Compound  Symmetry  System  observed  Theory  Remark  Result
FeSb2S4  Pnma  under 3 GPa  FeSb2S4 (Pnma) at ambient pressure: volume 21.77 Å³/atom (diffraction)  PET-MAD-S 1.6 (machine-learned potential)  -  mean atomic volume 19 Å^3/atom
beta-GaS  P6_3/mmc  -2.25% (0001) biaxial strain, out-of-plane dimension fixed  unstrained GaS (hexagonal layered, P63/mmc): smallest direct gap 3.1 eV  HSE06@PBE  -  calculated smallest valence-to-conduction band gap at the same k-point 3.089 eV
Ni2Mn2N  Cmmm  -  -  PET-OMat-S (machine-learned potential)  without LO-TO splitting  ω_max(Γ) 510 cm-1
Ta2NbN3  Imm2  -  -  PET-MAD-S 1.6 (machine-learned potential)  -  lowest zone-center optical phonon frequency (negative if imaginary) 123.2 cm-1
c-HfO2  -  under 9 GPa  HfO2 (Fm-3m) at ambient pressure: volume 11.15 Å³/atom (diffraction)  PET-OMat-S (machine-learned potential)  -  mean atomic volume 11 Å^3/atom
PbSiC2  P3m1  -  -  DFT (r2SCAN)  -  lowest zone-center optical phonon frequency (negative if imaginary) 143.5 cm-1
MnCdS2  R3m  -  -  DFT (PBEsol)  not the ground state  maximum site-projected spin moment 4.584 μB
HfNiZn5  P4/mmm  -  -  DFT (PBEsol)  -  near-Fermi-level density of states (DOS, window half-width ≈ 0.2 eV) 0.411 states/eV per atom
SnIn2Ag3  P4/mmm  [100] axis strained by +2.25%, remaining dimensions unchanged  -  DFT-LDA  -  uniaxial stress (tension positive) 2.068 GPa
Sn2CGe  P3m1  -  -  DFT (PBEsol)  -  theoretical density 6.153 g/cc; mean NN distance 2.340 Å; cell length a 3.908 Å; length of lattice vector c 13.14 Å; average first-shell bond length around the Sn site 2.382 Å
WMoSe2Te2  P-6m2  -  -  rev-vdW-DF2  without LO-TO splitting  ω_max(Γ) 289 cm-1
Zn5Sn  R32  -  -  optB88-vdW  doubtful: the cells may differ in a second way, such as a distortion that only some of them made, so their differences needn't come from the stated change  near-Fermi-level density of states (DOS, window half-width ≈ 0.2 eV) 0.235 states/eV per atom
Cu2AlSb  Pmn21  -  -  DFT (PBE)  -  maximum first-shell Al–neighbour separation r_max 2.640 Å
Pt2Ge  Pnma  -  -  DFT (PBE)  -  theoretical density 16.02 g/cc; mean NN distance 2.483 Å; cell length a 6.762 Å; lattice parameter b 3.474 Å; length of lattice vector c 8.166 Å; avg. NN distance at the Pt site (13 neighbors) 2.940 Å
wurtzite GaN  P63mc  -  volume 11.52 Å³/atom (diffraction)  DFT-LDA  -  mean atomic volume 11 Å^3/atom
CoMgO2  R-3m  under 8 GPa  -  hybrid DFT (HSE06)  -  maximum site-projected spin moment 2.611 μB
Al2Se2Te  R-3m  -  -  r2SCAN+D3(BJ)  -  E_form -0.7 eV/atom
PtSi5C5Sn  P3m1  under uniaxial strain of +0.8% in the [1-100] direction  -  DFT (PBEsol)  -  mean atomic volume 12 Å^3/atom
PtNiCo2  I4/mmm  with the lattice vectors of Co2NiCu  -  AM05  -  near-Fermi-level density of states (DOS, window half-width ≈ 0.2 eV) 1.040 states/eV per atom; mean carrier speed at the Fermi energy 3.243 10⁵ m/s; spin polarization around the Fermi energy -53.93 %; maximum site-projected spin moment 1.560 μB
WNb  Pm-3m  -  -  TPSS  doubtful: it includes the strain energy of another functional's geometry  E_form 0.0 eV/atom
Lu2Fe12P7  P-6  -  -  DFT (PBE)  -  mean atomic volume 12 Å^3/atom
SnHfO4  Cmmm  [010] axis strained by -1.5%, remaining dimensions unchanged  -  HSE06@PBE  -  calculated smallest valence-to-conduction band gap at the same k-point 3.987 eV
rutile SnO2  P4_2/mnm  -  band gap 3.5 eV (n-type electrode)  HSE06@PBE  -  calculated energy gap 2.7 eV
TiFe2BaO6  R3  -  -  DFT (PBE)  doubtful: it includes the strain energy of another functional's geometry  E_form -2.1 eV/atom
hexagonal perovskite MgCsCl3  -  +1% (0001) biaxial strain, out-of-plane dimension fixed  unstrained MgCsCl3 (P63/mmc): band gap 8.5 eV  PBE0@PBE  -  calculated energy gap 7.1 eV
Mg5S2Se3  I-4m2  -  -  DFT (PBE)  -  Hill-averaged shear modulus GH 17.56 GPa; E_Hill 47.08 GPa; single-crystal elastic constant C11 78.82 GPa; single-crystal elastic constant C12 26.84 GPa; single-crystal elastic constant C13 42.67 GPa
Al4TaZr  Imma  -  -  DFT-LDA  -  near-Fermi-level density of states (DOS, window half-width ≈ 0.4 eV) 0.440 states/eV per atom
AlGa7N6Sb2  Pm  -  -  DFT (PBE)  -  near-Fermi-level density of states (DOS, window half-width ≈ 0.4 eV) 0.168 states/eV per atom
NbTi2HfO8  Cmmm  -  -  DFT (PBEsol)  -  theoretical density 6.111 g/cc; mean NN distance 1.991 Å; cell length a 6.625 Å; lattice parameter b 6.659 Å; length of lattice vector c 6.100 Å; avg. NN distance at the Nb site (6 neighbors) 2.000 Å
Al3GaIn2P6  Cm  -  -  PET-OMat-S (machine-learned potential)  without LO-TO splitting  ω_max(Γ) 433 cm-1
Al3Cu3Co  Imm2  +2.25% (100) biaxial strain, out-of-plane dimension fixed  -  MACE-MPA-0 (machine-learned potential)  -  strain energy 10.78 meV per atom; average in-plane stress (tensile positive) 5.668 GPa
Al3GaMg2O8  C2/m  -2.4% (100) biaxial strain  -  DFT (PBE)  -  cell length a 10.07 Å; lattice parameter b 5.619 Å; length of lattice vector c 5.702 Å; theoretical density 4.068 g/cc; mean NN distance 1.853 Å; shortest bond length from Ga to its first coordination sphere 1.985 Å